{"formula": "LiIn", "sg": "Fd-3m", "xc": "derived from the RPA on formation and cohesion (on PBEsol's orbitals)", "formation energy per lithium atom in the random phase approximation [eV]": -0.58}
{"formula": "FeNbCl6", "sg": "P-1", "xc": "r2SCAN+U+rVV10", "formation energy per atom [eV per atom]": -1.3}
{"formula": "calcium hexafluorotitanate", "sg": "Fm-3m", "xc": "HSE06", "theoretical electronic band gap [eV]": 7.1}
{"formula": "Mg3I2Cl4", "sg": "C2/m", "xc": "r2SCAN+rVV10", "average volume per atom [Å^3/atom]": 27}
{"formula": "Cs2CrF5", "sg": "P4/mmm", "xc": "r2SCAN+U", "bulk modulus [GPa]": 27}
{"formula": "WRuB2", "sg": "Imm2", "xc": "r²SCAN", "bulk modulus [GPa]": 317}
{"formula": "Bi2Ge7Te10", "sg": "R3m", "xc": "r2SCAN+rVV10", "theoretical electronic band gap [eV]": 0.0}
{"formula": "CsIn5Te8", "sg": "I-4m2", "xc": "r²SCAN", "mass density [g/cm³]": 5.22, "formation energy ΔEcp relative to the most competing phases [meV/atom]": 1, "atomization energy per atom [eV per atom]": 2.79}
{"formula": "Cs2PaUO6", "sg": "Fm-3m", "xc": "HSE06", "maximum local moment m_max [μB]": 0.91, "magnetic polarization J [T]": 0.07, "energy by which FM order is favored over the best competing order [meV per magnetic atom]": 0.0}
{"formula": "rock-salt sodium chloride", "sg": "Fm-3m", "xc": "PBE0", "theoretical electronic band gap [eV]": 7.2, "observed": "band gap = 8.5 eV (NaCl type)"}
{"formula": "EuYbPCl", "sg": "R-3m", "xc": "r²SCAN", "modulus of elasticity in shear [GPa]": 29.6, "Young's modulus (Y) [GPa]": 70}
{"formula": "RbSb2O3Br", "sg": "Fmm2", "xc": "r2SCAN+rVV10", "formation energy ΔEcp relative to the most competing phases [meV/atom]": 28}
{"formula": "PdICl", "sg": "Pc", "xc": "HSE06", "theoretical direct band gap [eV]": 1.69}
{"formula": "CaLu2HfO6", "sg": "Pc", "xc": "r2SCANh", "theoretical direct band gap [eV]": 6.42, "theoretical Eg (with SOC) [eV]": 6.37, "mass density [g/cm³]": 8.58, "formation energy ΔEcp relative to the most competing phases [meV/atom]": 47}
{"formula": "La2Lu2IrAu3", "sg": "Pmm2", "case": "no spin", "xc": "r²SCAN", "modulus of elasticity in shear [GPa]": 26, "Young's modulus (Y) [GPa]": 71}
{"formula": "CoIr2Se4", "sg": "Fd-3m", "xc": "r2SCAN+rVV10", "formation energy per atom [eV per atom]": -0.3}
{"formula": "Co5Ga4Ge3", "sg": "R-3m", "xc": "r²SCAN", "formation energy per atom [eV per atom]": -0.1}
{"formula": "RbCr2F6", "sg": "P2_1/c", "xc": "r2SCAN+U", "remark": "the magnetic order is undecided", "maximum local moment m_max [μB]": 3.10, "magnetic polarization J [T]": 0.62, "energy by which FM order is favored over the best competing order [meV per magnetic atom]": 1}
{"formula": "barium zinc oxysulfide", "sg": "Cmcm", "xc": "DD-RSH-CAM with spin-orbit coupling", "theoretical electronic band gap [eV]": 4.2, "observed": "band gap = 3.9 eV (powder, diffuse reflectance)"}
{"formula": "scandium tungstate", "sg": "R3", "xc": "r²SCAN", "formation energy per atom [eV per atom]": -2.7, "observed": "Sc2W3O12 (Pbcn): formation enthalpy = -4657 kJ/mol"}
{"formula": "LiCaF3", "sg": "Pnma", "xc": "PBE", "mass density [g/cm³]": 3.02, "formation energy ΔEcp relative to the most competing phases [meV/atom]": 37, "atomization energy per atom [eV per atom]": 4.89}
{"formula": "MnRhF6", "sg": "P-1", "xc": "r2SCAN+U", "mass density [g/cm³]": 4.70}
{"formula": "Cs5AuSeI2", "sg": "P4/nmm", "xc": "r2SCAN+rVV10", "average volume per atom [Å^3/atom]": 45}
{"formula": "Rb2CaFeH6", "sg": "Fm-3m", "xc": "PBE", "theoretical direct band gap [eV]": 0.79}
{"formula": "Ba4As2O", "sg": "I4mm", "xc": "HSE06", "magnetic moment per atom [Bohr magnetons per atom]": 0.0}
{"formula": "takedaite (calcium orthoborate)", "xc": "r²SCAN", "magnetic moment per atom [Bohr magnetons per atom]": 0.0}
{"formula": "Rb3Mn2CAs2", "sg": "I4/mmm", "xc": "r²SCAN", "magnetic moment per atom [Bohr magnetons per atom]": 0.0}
{"formula": "PbLu2F8", "sg": "Cm", "xc": "HSE06", "magnetic moment per atom [Bohr magnetons per atom]": 0.0}
{"formula": "Cs2AuSF", "sg": "Cmcm", "xc": "HSE06", "average volume per atom [Å^3/atom]": 35}
{"formula": "Li4Ag2F11", "sg": "Cm", "xc": "r²SCAN", "mass density [g/cm³]": 3.72, "formation energy ΔEcp relative to the most competing phases [meV/atom]": 52, "atomization energy per atom [eV per atom]": 3.31}
{"formula": "CrB-type ThIr", "xc": "r²SCAN", "magnetic moment per atom [Bohr magnetons per atom]": 0.0}
{"formula": "KAgMnF7", "sg": "R3", "xc": "r2SCAN+U", "average volume per atom [Å^3/atom]": 14}